DFT results

Formula	Symmetry	Method	Volume [A^3/atom]	experiment
Bi2RuO6	P4_2/mnm, tetragonal	r²SCAN	13.8	-
KIn2Ga2	I4/mmm, tetragonal	r²SCAN+rVV10	24.8	-
Y2Rh3Al9	Cmcm	r²SCAN	16.6	-
Ca2Bi	I4/mmm, tetragonal	r²SCAN	33.1	volume = 30.71 Å³/atom (diffraction)
Mg8Sn8Sb15As	C2	HSE	34.1	-
BaGa2O4	P63	r²SCAN	15.7	-
Mg3BeSe4	I-42m, tetragonal	HSE06+D3	22.8	-
CdC4HO4N3·2H2O	P2_1/c, monoclinic	r²SCAN+rVV10	10.2	volume = 10.47 Å³/atom (298 K, diffraction)
Sr5PbNb36O96	Pm, monoclinic	r²SCAN	13.1	-
Sr3Al5	P6_3/mmc, hexagonal	r²SCAN	26.4	-
NaNb2Te4	P3m1, trigonal	r²SCAN+rVV10	27.2	-
Hf(CN2)2 (hafnium carbodiimide)	Pbcn, orthorhombic	HSE	16.5	-
FeAl31O48	R3, rhombohedral	r²SCAN	8.6	-
Cd5OS4	I-4, tetragonal	r²SCAN+rVV10	22.9	-
KBiO2	C2/c, monoclinic	r²SCAN	19.1	volume = 18.92 Å³/atom (diffraction)
Zn2As2O7 (zinc pyroarsenate)	C2/c, monoclinic	r²SCAN+rVV10	12.1	-